B₈DyGdNi₂ (space group I4/mmm) / PBE+U / lattice constant a 7.550 Å / lattice constant c 8.534 Å
silver aluminum sulfide (space group P3m1), -1% [11̄00] uniaxial strain / PBE+D3(BJ) / hole mass (harmonic mean over directions) 0.727 m_e / energy relative to the unstrained cell 0.659 meV/atom / uniaxial stress, positive in tension -1.177 GPa
cubic aluminum antimonide / r2SCAN+D3(BJ) / formation energy -0.2 eV per atom; vs experiment: formation enthalpy -12.034 kcal/mol (298 K)
Ga₂In₂SSe₃ (space group P3m1), +1% [11̄00] uniaxial strain / PET-MAD-S 1.6+D3(BJ) (machine-learned potential) / volume 26 Å³ per atom
CoGe₂HfSi₂ (space group R3m), biaxial ε∥ = -1%, (112̄0) plane / GGA-PBE / calculated band gap 0.0 eV
Hg₃Te₄Zn (space group P4̄m2), biaxial ε∥ = +2.4%, (001) plane / DFT-LDA / lattice constant a 4.585 Å / lattice constant c 12.30 Å / density 7.562 g/cm³ / mean distance to the nearest neighbour 2.743 Å / shortest distance from Zn to its first shell of neighbours 2.656 Å / longest distance from Zn to its first shell of neighbours 2.656 Å
BaO₆SnSrZr (space group F4̄3m) / GGA-PBE / volume 14 Å³ per atom
magnesium alanate, nanosheet / GGA-PBEsol / electron effective mass 0.40 electron masses
MnO₄Sn (space group Cmmm) / MACE-MPA-0 (machine-learned potential) / volume 11 Å³ per atom
cubic strontium titanate / GW (G0W0 from LDA) / calculated band gap 3.4 eV; vs experiment: band gap 3.2 eV (powder, photoelectrochemical photocurrent spectrum)
NaInTe2 (space group I4/mcm), at 1 GPa / PBEsol+D3(BJ) / electron effective mass 0.23 electron masses
CaMgH4 (space group P21/m), -0.75% biaxial strain in the (010) plane / DFT-LDA (remark: doubtful: it relaxed to a cell whose proportions differ from the given one's by over 8%) / volume 10 Å³ per atom